DFT results

Task: estimate the PET-OMat-S (machine-learned potential) result for Al2SSe2 in Immm (remark: without LO-TO splitting).
Answer: highest phonon wavenumber at q = 0 (without LO–TO splitting) 355 cm^-1

Task: estimate the SOGGA result for TaAg2LiSe4 in #82.
Answer: V/N 25 Å³/atom

Q: What does LDA give for BiMgTlI6 in #149 (remark: doubtful: it includes the strain energy of another functional's geometry)?
A: The heat of formation is -1.0 eV/atom.

Q: What does PET-OMAD-S (machine-learned potential) give for Sn5GaMg4 in #123?
A: The B0 is 48 GPa.

Q: What does BEEF-vdW give for MnMg2N3 in #2?
A: The maximum local spin moment is 1.077 Bohr magnetons.

Q: What does r2SCAN+D3(BJ) give for C6H4BBrO2 in #15 (-1.5% biaxial strain in the (001) plane)?
A: The me* is 1.49 m₀.

Q: What does LDA give for ScSi (scandium monosilicide) in #62 (remark: doubtful: it includes the strain energy of another functional's geometry)?
A: The heat of formation is -0.9 eV/atom.

Task: estimate the SevenNet-0 (machine-learned potential) result for HfGeO4 (hafnium germanate) in #7.
Answer: shear modulus (VRH average) 81.09 GPa, Young's modulus (Voigt–Reuss–Hill average) 212.3 GPa, νH 0.309, longitudinal sound velocity vl (polycrystalline) 6.011 km s⁻¹, polycrystalline shear wave velocity 3.159 km s⁻¹ and Debye temperature derived from elastic moduli 476.8 K

Task: estimate the PBEsol result for Cr4NbTa11 in #221 (+2% uniaxial strain along [111]).
Answer: density of electronic states g(E) within roughly 0.4 eV on either side of the Fermi level 1.205 states/eV per atom, strain energy per atom 2.383 meV per atom and uniaxial stress (+ tensile, − compressive) 2.554 GPa

Q: What does HISS give for Ni2Pd2CoFe5 in #123 (+2% biaxial strain in the (001) plane, other dimensions held)?
A: The theoretical band-gap energy is 0.0 eV.

Task: estimate the HSE06 result for ZnHg2SnTe4 in #115.
Answer: heat of formation -0.3 eV/atom

Q: What does AM05 give for Ni2ZrMg in #131?
A: The density of electronic states g(E) within roughly 0.4 eV on either side of the Fermi level is 0.759 states/eV per atom.

Task: estimate the HSE06 result for Zr2In2Se3S3 in #6 (+2% biaxial strain in the (001) plane).
Answer: theoretical band-gap energy 0.0 eV

Q: What does HSE03 give for ScCuS2 in R-3m?
A: The theoretical direct band gap is 2.985 eV and the hole effective mass mh* harmonically averaged over directions is 0.476 m₀.
Experimentally, ScCuS2 (P3m1) has a smallest direct gap of 2.3 eV (optical absorption).

Q: What does DD-r2SCANH give for MoO2 (molybdenum dioxide) in #160?
A: The theoretical band-gap energy is 1.2 eV.

Task: estimate the PBEsol result for Al3Mn in #136 (+1.6% biaxial strain in the (001) plane).
Answer: theoretical band-gap energy 0.0 eV
In experiments on unstrained Al3Mn (phase not stated), the band gap is 0 eV (metallic, no gap).